Simulation summary

formula; space group; system; method; remark; result; experiment
K4Pr2Se3S4; #3; start: r²SCAN; GW (G0W0 from r2SCAN); 4f levels left out; theoretical energy gap 2.20 eV; -
LiNiAl4As2; #166; -; DFT-r2SCAN; -; "mass density 3.81 g/cm^3; energy relative to competing phases 17 meV/atom; atomisation energy per atom 3.88 eV/atom; density of states at the Fermi level 0.15 per eV per atom"; -
Ba2LaGaTeSe4; #46; -; SCAN; -; ΔEf -1.78 eV/atom; -
MgPo; F-43m; (110) surface; r2SCAN+rVV10; -; E_vac − E_VBM 5.66 eV; -
MgHgSeS; #160; -; r2SCAN+rVV10; -; "mass density 5.44 g/cm^3; energy relative to competing phases 99 meV/atom; atomisation energy per atom 2.96 eV/atom"; -
ScCoC2; #129; -; DFT-r2SCAN; -; ΔEf -0.35 eV/atom; -
PdRh3Mo2O12; Cmm2; gap: HSE06, wavelength: 365, period: 100, width: 30, height: 255; r2SCAN+U, with independent particles; -; "film refractive index at 365 nm 2.62; imaginary part of the film's refractive index at 365 nm 1.39"; -
rock-salt ScS; -; -; anisotropic Eliashberg theory in r2SCAN; -; r2SCAN superconducting critical temperature from the anisotropic Eliashberg equations 9.2 K; superconducting temperature = 4.8 K (by specific heat, on a polycrystal)